CaPbTi₂O₆ (P4mm), +0.75% uniaxial strain along [110]
functional: PBE
m_h* (harmonic average over directions): 0.539 m_0
ΔE vs. the undeformed cell: 0.307 meV/atom
uniaxial normal stress (compression negative): 0.960 GPa

K3Sb (P63/mmc)
functional: mBJ
computed energy band gap: 1.7 eV
measured: band gap = 1.1 eV (α)

4H-copper, +1.5% uniaxial strain along [11-20]
functional: r²SCAN
remark: without LO-TO splitting
highest optical phonon frequency at Γ: 259 cm-1

ordered Cd₀.₅Zn₀.₅Te (R3m)
functional: PET-OMAD-S (machine-learned potential)
atomic volume: 31 Å³ per atom

NbTiSi2 (Cmmm)
functional: BLYP
remark: doubtful
electronic DOS in a window of about ±0.2 eV centered on the Fermi energy: 0.558 states/eV per atom

BaAg₂Se₂ (I4/mmm)
functional: PBEsol
remark: doubtful: it includes the strain energy of another functional's geometry
heat of formation: -0.8 eV atom⁻¹

HgBe₃S₄ (Cm)
functional: PBE
computed direct gap E_g,dir: 1.830 eV

Pb₂ZrHfO₆ (Pmm2)
functional: SevenNet-0 (machine-learned potential)
heat of formation: -2.5 eV atom⁻¹

LiTi₂O₄ spinel, +3% biaxial strain in the (001) plane
functional: GFN1-xTB (tight binding)
atomic volume: 8 Å³ per atom
measured: unstrained LiTi2O4 (Fd-3m): volume = 10.55 Å³/atom (diffraction)

ZrWO₅ (I4mm)
functional: PBE
remark: doubtful
m_h* (harmonic average over directions): 1.630 m_0

lead sulfate (Pmn2₁)
functional: PBE
remark: doubtful: it includes the strain energy of another functional's geometry
heat of formation: -1.4 eV atom⁻¹
measured: PbSO4 (anglesite, Pnma): formation enthalpy = -919.94 kJ/mol (298 K)

Be4SeS3 (P-43m)
functional: r2SCAN+rVV10
computed energy band gap: 3.1 eV

ordered PbSe₀.₂₅Te₀.₇₅ (R-3m), -2.4% biaxial strain in the (0001) plane
functional: LDA
strain along the (0001) plane normal: 2.711 %

sodium lanthanum titanate (P4/mmm)
functional: HSE06
computed direct gap E_g,dir: 3.616 eV

technetium trioxide (Pm-3m)
functional: PBEsol
mean carrier speed at the Fermi energy: 7.742 10⁵ m/s
Hill shear modulus: 122.7 GPa
Hill-averaged Young's modulus: 312.7 GPa
c11: 574.3 GPa
c12: 58.94 GPa
c44: 70.86 GPa

Zr3Sc (Pm-3m)
functional: r²SCAN
atomic volume: 23 Å³ per atom

smithsonite (ZnCO3) (R-3c), +1.5% biaxial strain in the (10-10) plane
functional: HSE06@PBE
computed direct gap E_g,dir: 6.430 eV

ScTaSbP (P-6m2)
functional: PBE
electronic DOS in a window of about ±0.4 eV centered on the Fermi energy: 0.443 states/eV per atom

ZrMoO₅ (Pm), +0.5% biaxial strain in the (010) plane
functional: PBE
distance from molybdenum to the furthest atom in its first coordination sphere: 2.246 Å
strain along the (010) plane normal: -0.102 %

potassium germanium iodide (R3m)
functional: PET-OMat-S (machine-learned potential)
atomic volume: 46 Å³ per atom

BaCuIrAs₂ (I-4m2)
functional: PBEsol
heat of formation: -0.5 eV atom⁻¹

BiSbTe₃, two-dimensional (2D) nanosheet, +3% biaxial strain in its plane
functional: HSE06@PBE
remark: doubtful
ionization potential: 5.5 eV

Ba3HfPb2O9 (P4/mmm)
functional: PBEsol
electronic DOS in a window of about ±0.4 eV centered on the Fermi energy: 0.320 states/eV per atom

SnGe₂Si₃N₈ (Pm), -1% uniaxial strain along [100]
functional: SevenNet-0 (machine-learned potential)
ΔE vs. the undeformed cell: 0.617 meV/atom
uniaxial normal stress (compression negative): -1.578 GPa